Calculated properties

formula; space group; case; functional; remark; result; measured
HfWO5; Pmn21; -1% biaxial strain in the (010) plane; PBE; -; "lattice constant a 3.822 Å; lattice constant b 3.967 Å; lattice constant c 13.21 Å; density 7.333 g/cm³; mean distance to the nearest neighbour 1.897 Å; shortest distance from Hf to its first shell of neighbours 1.987 Å"; -
HgTe; F-43m, no. 216; -; PW91; -; volume 36.6 Å³/atom; volume = 34.01 Å³/atom (diffraction)
BiO6Sr2Ta; R-3, no. 148; (0001) biaxial strain, ε∥ = +3%, ε⊥ = 0; optB88-vdW; -; "energy relative to the unstrained cell 26.12 meV/atom; mean in-plane stress, positive in tension 8.509 GPa"; -
S3W; P-42_1m, no. 113; -; optB88-vdW; doubtful: it includes the strain energy of another functional's geometry; energy relative to the P6/mmm structure -154.3 meV/atom; -
CFKO3Sr; P-6m2, no. 187; +3% strain applied along the [0001] axis; PBE+D3(BJ)-ATM; -; "energy relative to the unstrained cell 3.882 meV/atom; uniaxial stress, positive in tension 2.429 GPa"; -
InTaS2Se2; Pm; +1% biaxial strain in the (100) plane; PET-MAD-S 1.6+D3(BJ) (machine-learned potential); -; volume 23.8 Å³/atom; -
PtPdFe2; P4mm; -; r2SCAN; -; net magnetic moment 1.67 μB/atom; -
In2GaAlS6; R3; -; r2SCAN; -; hole mass (harmonic mean over directions) 0.698 m_e; -